Q: What does r2SCAN give for Na4 Ni1 O6 V2 (C2/m, no. 12)?
A: The largest atomic spin magnetic moment is 1.660 Bohr magnetons.

Q: What does PET-OMat-S+D3(BJ) (machine-learned potential) give for Al1 Ga2 In3 N6 (P3m1, no. 156)?
A: The heat of formation is -0.40 eV per atom.

Task: estimate the PBE result for Mg1 O3 Zn2 (Imm2, no. 44) ((001) plane strained biaxially by +3%, remaining dimensions unchanged).
Answer: strain-induced change in total energy 16.52 meV/atom and average in-plane stress (σxx + σyy)/2 (tensile > 0) 6.984 GPa

Task: estimate the PBE+D3(BJ) result for CdI2-type MgBr2 (P-3m1, no. 164).
Answer: volume 26.4 Å³/atom

Q: What does GFN1-xTB (tight binding) give for Al1 Ga1 In1 P3 (Imm2, no. 44)?
A: The Debye temperature (elastic) is 353.3 K.

Task: estimate the PBEsol result for O5 Sn1 W1 (Pmc2_1, no. 26) (uniaxially strained by -2% along [001]).
Answer: softest optical mode frequency at q = 0 (negative if unstable) 36.98 cm⁻¹, mean high-frequency relative permittivity 3.937 and isotropically averaged refractive index n(λ → ∞) 1.984

Task: estimate the PBE0@PBE result for N8 Si5 Zr1 (I-4, no. 82).
Answer: computed band gap Eg 5.34 eV

Task: estimate the r2SCAN result for α-cristobalite SiO2 (uniaxially strained by +2.4% along [100]).
Answer: me* 0.54 mₑ
Measurements on SiO2 (amorphous) find an electron mass of 0.5 m_e (film, tunnelling effective mass, thermally grown thin oxide, Fowler-Nordheim tunnelling).

Task: estimate the PBE result for cubic LaAlO3 (Pm-3m, no. 221) (uniaxially strained by +3% along [110]).
Answer: volume 11.3 Å³/atom
Measurements on unstrained LaAlO3 (Pm-3m) find a volume of 11.08 Å³/atom (diffraction).

Q: What does PBEsol+U give for SrCeO3 (P3m1)?
A: The directional harmonic mean hole mass ⟨1/mh*⟩⁻¹ is 3.036 mₑ, the polycrystalline shear modulus in the Voigt-Reuss-Hill approximation is 37.01 GPa, the isotropic Young's modulus in the Voigt–Reuss–Hill (VRH) scheme is 100.1 GPa, the C11 is 197.7 GPa and the C12 is 131.8 GPa.

Q: What does PET-OMAD-S (machine-learned potential) give for Ga1 N7 Sc6 (R-3m, no. 166)?
A: The volume is 10.9 Å³/atom.

Q: What does PBE+U give for Mg6 O8 V1 (I4/mmm, no. 139)?
A: The largest atomic spin magnetic moment is 0.980 Bohr magnetons.

Task: estimate the HSE06@PBE result for I2 Mg1 O6 (P3, no. 143).
Answer: computed band gap Eg 4.59 eV

Task: estimate the PET-MAD-S 1.6 (machine-learned potential) result for a sheet of TaSnTe4 (remark: without LO-TO splitting).
Answer: highest phonon wavenumber at q = 0 (without LO–TO splitting) 187 cm⁻¹

Task: estimate the PET-OMat-S (machine-learned potential) result for MnFe2Ni2 (P4/mmm).
Answer: heat of formation -0.02 eV per atom

Q: What does LAK give for wurtzite ZnSe (P63mc)?
A: The computed direct band gap is 2.178 eV.
Experiment gives ZnSe (P63mc) a band gap of 2.8 eV (wurtzite).